Computed values

compound	symmetry	system	functional	remark	result	experiment
3C-germanium carbide	-	-	PBEsol	-	theoretical largest Eg near the Fermi energy 1.517 eV; theoretical occupied-unoccupied gap 1.517 eV	-
diamond cubic silicon	-	-	Tersoff (force field)	-	volume per atom 20 Å^3/atom	volume = 20.02 Å³/atom (diffraction)
Cd5S4Se	R3m	(11-20) surface, 4.2 Å film	PBEsol	-	conduction band minimum below the vacuum level 3.9 eV	-
Bi2Sb2Se3Te3	Cm	sheet, 2 layers	vdW-DF-C09	doubtful	VBM depth below vacuum 5.6 eV	-
rock-salt GaN	Fm-3m	neutral N interstitial, 32-atom cell	PBEsol	doubtful: the moment doesn't fit the electron count, so bands are partly filled on this k-mesh	total magnetization of the cell 0.555 μ_B; largest local magnetic moment (spin contribution) 0.053 μ_B	-
Ba2ZnWO6 (barium zinc tungstate)	Fm-3m, cubic	-	r2SCAN	-	cell length a 8.138 Å	a = 8.122 Å (experimental value quoted from Iwakura et al.)
(10-10)-oriented MnNiTe2 surface	P-3m1, trigonal	6.9 Å film	PBEsol	-	average distance from each atom to its closest neighbor 2.586 Å; slab thickness d between the centres of the outermost atoms 5.726 Å; shortest interatomic distance 2.561 Å	-
WSi2 (tungsten disilicide)	-	(001)-oriented film, about 12 Å thick, with Ge for the outermost Si	PW91	-	electron work function 4.5 eV	-
Ag2O3	Fdd2	-	PBE	-	volume per atom 13 Å^3/atom	volume = 12.36 Å³/atom (diffraction)
(0001)-oriented α-quartz germania surface	-	5.8 Å film	PET-MAD-S 1.6 (machine-learned potential)	-	surface formation energy 1.9 J m-2	-
InGaTe2	Pm, monoclinic	isolated sheet, 1 layer	PBE+D3	-	conduction band minimum below the vacuum level 3.9 eV	-
BP (boron phosphide)	P3m1, trigonal	C-for-P substitution (CP) (site 1 of 2), 1 in 18	vdW-DF2	-	total magnetization of the cell 0.989 μ_B; largest local magnetic moment (spin contribution) 0.061 μ_B	-
zinc blende aluminum arsenide	-	neutral Al on the As site (AlAs), 32-atom cell	PBE	-	total magnetization of the cell 1.994 μ_B; largest local magnetic moment (spin contribution) 0.149 μ_B	-
Ag2NiSn	P4/nmm, tetragonal	-	PBEsol	-	cell length a 4.156 Å; c lattice constant 7.479 Å; theoretical density 10.11 g/cm³; average distance from each atom to its closest neighbor 2.698 Å; shortest interatomic distance 2.600 Å	-
C5Si	P3m1, trigonal	As-for-C substitution (AsC) (site 5 of 5), under +0.75% of biaxial strain in the (0001) plane ({111} on the underlying cubic axes), 1 in 45	r2SCAN	doubtful: it includes the strain energy of another functional's geometry	substitution energy E_sub 4.1 eV	-
WMoSi4	C2/m	(100) surface, 15.7 Å film	PBE	doubtful: it includes the strain energy of another functional's geometry	surface formation energy 2.4 J m-2	-